Simulation summary

compound  space group  system  method  remark  result  measured
Cu3Zn2Al  Cmmm  -  vdW-DF-C09  -  average volume per atom 12.3 Å^3/atom  -
ordered In₀.₇₅Al₀.₂₅P  P4̄m2  -  r²SCAN+D4+SOC  -  ΔH_f -0.45 eV per atom  -
NiAs-type BaO  P63/mmc  +1% biaxial strain in the (10-10) plane  AM05  without LO-TO splitting  maximum zone-center phonon frequency (no LO-TO splitting) 421 cm⁻¹  unstrained BaO (Fm-3m): highest zone-centre phonon = 146 cm⁻¹ (infrared TO mode)
La₂Pd₂PBiO₂  P4mm  P = 10 GPa  HSE12s  -  theoretical E_gap 0.00 eV  -
sodium thallium indium fluoride Na₂TlInF₆  R3  strained +4.5% in shear between [0001] and [112̄0]  r²SCAN  -  lowest optical phonon frequency at Γ (imaginary shown as negative) 50.39 cm⁻¹; direction-averaged optical dielectric constant 2.358; static refractive index n(0) averaged over directions 1.536  -
ordered K₀.₄Na₀.₆H  C2/m  -  r²SCAN  -  ΔH_f -0.27 eV per atom  -
AlAgCOCl₄  P1̄  -  rVV10  doubtful  average electron effective mass 2.34 m_e  -
Sc₄N₂SbTe  P6̄m2  -  GGA-PBEsol  -  ΔH_f -1.44 eV per atom  -